First-principles data

GGA-PBEsol predicts that Pd₉NiAg₂ [P4/mmm, #123] ((001) plane strained biaxially by -3%, remaining dimensions unchanged) (remark: doubtful: the k-mesh, or the interpolation on it, may be too coarse) has a maximum atom-resolved spin moment of 0.733 μB.
HSE06 gives BaSrCr4O8 [P-31m] a maximum atom-resolved spin moment of 2.914 μB.
TASK predicts that InMnGaH₆ [P312, #149] has a maximum atom-resolved spin moment of 1.726 μB.
r²SCAN predicts that MnC₁₈N₅H₁₆O₄ [P-1, #2] (uniaxially strained by +1.5% along [001]) has a maximum atom-resolved spin moment of 3.641 μB.
HSE06 predicts that Mg2Y2MnS6 [C2/m] has a maximum atom-resolved spin moment of 4.513 μB.
HSE06 predicts that FrKMnF₅ [Pmmm, #47] (strained +3.6% in shear between [001] and [100]) has a maximum atom-resolved spin moment of 3.461 μB, a total energy per atom referenced to zero strain of 1.043 meV/atom and a shear stress of 0.446 GPa.
When unstrained Ba3NiNb2O9 (P-3m1) is measured, the ordered moment is 1.81 μB (for Ni, 2 K, neutron powder diffraction). r²SCAN predicts that triple perovskite barium nickel niobate (uniaxially strained by -0.75% along [11-20]) has a maximum atom-resolved spin moment of 1.685 μB, a total energy per atom referenced to zero strain of 0.601 meV/atom and a uniaxial stress (tension positive) of -1.692 GPa.
r²SCAN gives CoCu [Pm-3m, #221] a maximum atom-resolved spin moment of 1.875 μB.
MVS gives Cr₃Pt₄Cu [P4/mmm, #123] (remark: not the ground state; doubtful) a maximum atom-resolved spin moment of 3.056 μB.
GGA-PBEsol predicts that RbCrVCl₆ [P-31c, #163] has a maximum atom-resolved spin moment of 3.120 μB and an E − E(P312 ordering) of -0.007 meV/atom.
r2SCAN+SOC predicts that cesium hexafluoroosmate(V) [R-3m, #166] (uniaxially strained by -0.5% along [1-100]) has a maximum atom-resolved spin moment of 2.219 μB and a maximum absolute local orbital moment of 0.105 μB.
r²SCAN gives Li₂MnSiSe₄ [I-42m, #121] ((001) in-plane biaxial strain of +2.25%) a maximum atom-resolved spin moment of 4.430 μB, a total energy per atom referenced to zero strain of 4.275 meV/atom and a mean in-plane stress (negative in compression) of 1.302 GPa.
DD-r2SCANH predicts that Rb₂MoOCl₅ [I4mm, #107] ((110) plane strained biaxially by +2%, remaining dimensions unchanged) has a maximum atom-resolved spin moment of 0.946 μB.
PBEsol+SOC predicts that Na₂OsCl₆ [R-3, #148] ((0001) in-plane biaxial strain of -0.5%) has a maximum atom-resolved spin moment of 1.057 μB and a maximum absolute local orbital moment of 0.351 μB.
HSE06 predicts that Rb₂MgMnF₆ [P4/mmm, #123] ((001) in-plane biaxial strain of +1%) (remark: not the ground state) has a maximum atom-resolved spin moment of 4.653 μB, a total energy per atom referenced to zero strain of 0.878 meV/atom and a mean in-plane stress (negative in compression) of 1.251 GPa.
r²SCAN gives zircon-type gadolinium vanadate (uniaxially strained by +0.5% along [110]) a maximum atom-resolved spin moment of 6.750 μB.
WC gives Cu₂Cr₃SbSe₈ [R-3m, #166] (FM configuration) a maximum atom-resolved spin moment of 2.618 μB.
HSE06 predicts that CdIrF6 [R-3] has a maximum atom-resolved spin moment of 0.632 μB.
HSE06 predicts that Sr2Cu2Cr2TeS5 [Pm] (on the lattice of Ba2Cu2Cr2TeS5) has a maximum atom-resolved spin moment of 3.175 μB.
HSE12s gives Th2FeSnN2As2 [P-4m2] a maximum atom-resolved spin moment of 3.379 μB.
WC gives CoCu₃ [Pm-3m, #221] (up-up-down-down magnetic structure) a maximum atom-resolved spin moment of 1.329 μB and an E − E(parallel-spin start) of 28.07 meV per Co atom.
When Cu2FeSiS4 (Pmn21) is measured, the ordered moment is 2.9 μB (for Fe, give or take 0.1, at 2 K, by neutron diffraction, on a powder). HSE06 gives wurtz-stannite Cu₂FeSiS₄ (FM configuration) a maximum atom-resolved spin moment of 3.449 μB.
r²SCAN predicts that CuZnS2O8 [C2/m] (+0.75% biaxial strain in the (001) plane) has a maximum atom-resolved spin moment of 0.742 μB, a total energy per atom referenced to zero strain of 0.685 meV/atom and a mean in-plane stress (negative in compression) of 1.315 GPa.
r²SCAN predicts that MoGaF₆ [Fm-3m, #225] has a maximum atom-resolved spin moment of 2.599 μB.
GGA-PBEsol predicts that Pd2CrTe4 [C2/m] (spins up-up-down-down) has a maximum atom-resolved spin moment of 2.626 μB, a ΔE relative to the FM-initialised state of 13.12 meV per Cr atom and an electronic DOS in a window of about ±0.4 eV centered on the Fermi energy of 0.616 states/eV per atom.
GGA-PBEsol predicts that FeAg₇ [I4/mmm, #139] has a maximum atom-resolved spin moment of 2.995 μB.
LDA predicts that OsS2Br12 [C2/m] has a maximum atom-resolved spin moment of 1.237 μB.
WC gives CdMoF₆ [R-3, #148] ((0001) in-plane biaxial strain of +0.8%) a maximum atom-resolved spin moment of 1.544 μB, a total energy per atom referenced to zero strain of 0.191 meV/atom and a mean in-plane stress (negative in compression) of 0.178 GPa.
HSE06 gives thallium cobalt trichloride [P6₃/mmc, #194] (up-down-up-down spin configuration) a maximum atom-resolved spin moment of 2.618 μB.
HSE06 predicts that cobalt thiogallate [I-4, #82] (up-up-down spin configuration) has a maximum atom-resolved spin moment of 2.473 μB.
HSE06 gives Na₃MoO₄ [I-42m, #121] a maximum atom-resolved spin moment of 0.693 μB.
HLE17 predicts that Cs₄IrS₄ [C2/m, #12] (uniaxially strained by +3% along [100]) (remark: not the ground state) has a maximum atom-resolved spin moment of 0.381 μB.